An atomically thin sheet of niobium(IV) selenide (NbSe<sub>2</sub>) (space group P6<sub>3</sub>/mmc) (1 layer) was studied in vdW-DF-C09 (remark: doubtful: it includes the strain energy of another functional's geometry), where its energy of formation equals -0.79 eV per atom.

The (110) surface of Rb2Se3 (space group Cmc21) (6.2 Å film) was studied in PBEsol, where its surface energy equals 0.18 J/m².

Within HSE06@PBE, Rb2PdBiAs (space group Amm2) is found to have a calculated band gap of 0.92 eV.

Within r2SCAN, the (10-10) facet of Ga<sub>2</sub>InP<sub>3</sub> (space group P6<sub>3</sub>mc) (10.2 Å film) is found to have a surface energy of 0.66 J/m².

Within rVV10, WSeTe (space group P6<sub>3</sub>mc) is found to have a lattice constant a of 3.472 Å and a lattice constant c of 13.69 Å.

Neutral antisite Sb on the Ga sublattice (site 3 of 3) in AlGaSb<sub>2</sub> (space group P3m1) (36-atom cell) was studied in HSE06 (remark: doubtful), where its net spin moment of the cell equals 0.000 μB.

Within PBE, the (110) facet of rocksalt lanthanum monoarsenide (10.9 Å film) is found to have a mean distance to the nearest neighbour of 3.016 Å, a distance between the film's outermost nuclei of 8.668 Å and a shortest distance between two atoms of 2.957 Å.

Experimentally, In0.5Al0.5P (zincblende random alloy, F-43m) has a smallest direct gap of 2.6 eV (film, low-temperature optical absorption). InAlP2 (space group P-4m2) was studied in PBEsol, where its calculated band gap equals 1.33 eV.

In experiments on SnSe2 (P-3m1), the electron affinity is 5.18 eV (n-type). A sheet of 1T-SnSe2 (space group P-3m1) (2 layers) was studied in PBE, where its electron affinity equals 5.06 eV.

Within LDA, the (110) facet of B2 RuSc (space group Pm-3m) (18.2 Å film) is found to have a density of states within about 0.2 eV of the Fermi level of 0.978 states/eV per atom.

Within PBE, a substitutional In dopant in tantalum metal (Ta) (space group Im-3m) (1 in 32) is found to have a density of states within about 0.4 eV of the Fermi level of 1.206 states/eV per atom.

Within PBE+D3(BJ), Cl incorporated on the Se sublattice in Hf<sub>2</sub>SeTe<sub>3</sub> (space group P3m1) (1 in 4) is found to have a substitution energy of -0.50 eV.

Measurements on Mo3KSe3 (P63/m) find a = 9.022 Å. Within r2SCAN, Mo<sub>3</sub>KSe<sub>3</sub> (space group P6<sub>3</sub>/m) is found to have a lattice constant a of 9.188 Å and a lattice constant c of 4.492 Å.

Within PBE, the (010) facet of zirconium digermanide (ZrGe<sub>2</sub>) (space group Cmcm) (14.9 Å film) is found to have a density of states within about 0.2 eV of the Fermi level of 0.324 states/eV per atom.

Within PBEsol, C incorporated on the N sublattice in a sheet of boron nitride (BN) (25% C) is found to have an ionization potential of 5.58 eV.

PdPtTe4 (space group C2/m) was studied in SevenNet-l3i5 (machine-learned potential), where its volume equals 25.7 Å³ per atom.